Calculated properties

In the lab, ZrO2 (phase not stated) shows an electron affinity of 2.4 eV. When tetragonal ZrO2 (100) (10.8 Å thin film) is calculated with HSE06@PBE, the EA is 1.57 eV. We ran HSE06 on a freestanding sheet of SnBiSbSe4 (R3m) (2-layer slab) (remark: doubtful) and found that its ionization potential (IP) is 5.68 eV. We ran PBEsol on W2Co2BP (Pmn2_1) and found that its lattice constant a is 3.392 Å, its b is 5.821 Å, its unit-cell edge length c is 6.648 Å, its ρ_calc is 13.34 g cm⁻³, its mean NN distance is 2.225 Å and its separation of the closest pair of atoms is 2.124 Å. We ran PBEsol on Co substituting for Ni in NiRu3Al4 (Im-3m) (1 in 4) and found that its lattice constant a is 5.899 Å, its average nearest-neighbor distance at the 8-coordinate dopant site is 2.529 Å and its ΔV/V (per-atom volumes) is -0.117 %. When neutral oxygen in an interstitial position in LaHg2 (P6/mmm) (biaxial ε_∥ = -1% on (0001), 36 atoms/cell) is calculated with WC, the electronic density of states near the Fermi level (within about 0.4 eV) is 0.660 states/eV per atom. We ran PBE on the (110) surface of Cs2Pt3S2Se2 (Fmm2) (11.2 Å film) (remark: doubtful: it includes the strain energy of another functional's geometry) and found that its surface energy is 0.72 J/m^2. We ran r²SCAN+rVV10 on IrCoGeSi (100) (P2_1) (4.6 Å thin film) and found that its electronic density of states near the Fermi level (within about 0.2 eV) is 0.493 states/eV per atom. We ran r²SCAN on ordered In0.6Al0.4P0.4As0.6 (R3m) and found that its cell volume per atom is 25.1 A^3/atom. When a zinc substitutional on iron in LaFeSi (P4/nmm) (1 of 8 replaced) is calculated with PBE (remark: doubtful: it includes the strain energy of another functional's geometry), the substitution energy is 0.47 eV. We ran optB86b-vdW on ZrSnHf2Si4O16 (Immm) and found that its directional harmonic mean hole mass ⟨1/m_h*⟩⁻¹ is 1.640 m0. We ran vdW-DF-cx on an indium substitutional on silver (next to 12 Ag) in LiAg7 (Fm-3m) (dopant: In, 3.57%) and found that its electronic density of states near the Fermi level (within about 0.4 eV) is 0.273 states/eV per atom. We ran r²SCAN+D3(BJ) on a freestanding sheet of BiSb3Se4Te2 (Pm) (1 ML) and found that its calculated lowest direct bandgap is 1.251 eV. We ran PBEsol on neutral hydrogen in an interstitial position in ordered Hf0.25Zr0.75O2 (I-42m) (supercell of 24 atoms) and found that its calculated largest energy gap near the Fermi level is 3.790 eV and its calculated energy gap between occupied and unoccupied states is 0.000 eV. When a neutral selenium vacancy defect (site 1 of 2) in ordered GaTe0.25Se0.5S0.25 (P3m1) (supercell size: 32 atoms, reference: pure elements) is calculated with PBE+D4 (remark: doubtful: it includes the strain energy of another functional's geometry), the E_f is 3.03 eV. We ran PBE on Co2HfSi2 (100) (I4/mmm) (9.3 Å thin film) and found that its mean NN distance is 2.353 Å, its distance between the top and bottom atomic planes of the slab is 7.827 Å and its separation of the closest pair of atoms is 2.211 Å. We ran PBEsol on the (11-20) surface of Li2NbBiO6 (R-3) (7.8 Å film) and found that its surface energy is 1.09 J/m^2. As measured, the (110) surface of ZnTe (F-43m) has a surface energy of 0.56 J/m² ((110) face, fracture energy, fracture experiments). When the (110) surface of ZnTe (F-43m) (4.3 Å film) is calculated with SCAN (remark: doubtful: it includes the strain energy of another functional's geometry), the surface energy is 0.27 J/m^2. When a phosphorus substitutional on sulfur (site 5 of 5) in ordered SnS1.25Se0.75 (P1) (1 of 10 replaced) is calculated with MACE-MPA-0+D3(BJ) (machine-learned potential), the substitution energy is 1.88 eV. When a neutral magnesium vacancy defect (site 5 of 6) in Mg6S3SeTe2 (Pmm2) (supercell size: 24 atoms, reference: pure elements) is calculated with PBEsol, the E_f is 5.40 eV. When GaS (beta polytype, hexagonal, P63/mmc) is measured, the band gap is 2.59 eV (77 K). We ran HSE06@PBE on GaS (P6_3mc) and found that its calculated E_g is 2.32 eV. When Cd5SeTe4 (R3m) is calculated with bond-order (force field) (remark: without LO-TO splitting), the top zone-centre optical mode is 208 cm-1. We ran PBE on ordered Sr0.5Ca0.5Zn2P2 (C2/m) (remark: doubtful: it includes the strain energy of another functional's geometry) and found that its ΔE_f is -0.72 eV/atom. When a sheet of Sn2GeS2Se4 is calculated with HSE06, the calculated largest energy gap near the Fermi level is 1.194 eV and the calculated energy gap between occupied and unoccupied states is 1.194 eV. When Fe3PtPd2 (P4/mmm) is calculated with EAM (force field), the cell volume per atom is 13.2 A^3/atom. We ran LDA on a freestanding sheet of BiP2V3C6 (remark: doubtful: the gap is so narrow that the bands may be crossed or inverted) and found that its calculated E_g is 0.12 eV. When a nitrogen substitutional on oxygen in rhombohedral In2O3 (dopant: N, 8.33%) is calculated with r²SCAN, the total spin moment per cell is 0.996 μ_B and the largest single-site spin moment (m_max) is 0.569 μ_B. When a neutral Si vacancy (site 3 of 3) in Si5P6O25 (R-3) (36-atom cell, from the pure elements) is calculated with r²SCAN (remark: doubtful: it includes the strain energy of another functional's geometry), the E_f is 15.98 eV. We ran PBE on Sc2AlN3 (001) (I4/mmm) (19.5 Å thin film) and found that its ionization potential (IP) is 3.06 eV. When ordered NiGe0.5Si0.5 (P2_1/m) is calculated with PET-OMat-S (machine-learned potential), the cell volume per atom is 12.9 A^3/atom. We ran PBEsol on cubic perovskite SrSnO3 and found that its bulk modulus is 157 GPa. When an antimony substitutional on germanium (site 4 of 5) in ordered Ge0.625Si0.375 (P3m1) (1 of 20 replaced) is calculated with LDA, the calculated largest energy gap near the Fermi level is 0.258 eV and the calculated energy gap between occupied and unoccupied states is 0.000 eV. In the lab, Na2NiAlF7 (Imma) shows a saturation moment per atom of 0.00755 μB (spontaneous moment, extrapolated to 0 K, magnetisation). When Na2NiAlF7 weberite is calculated with HSE06, the magnetic moment is 0.18 μB per atom.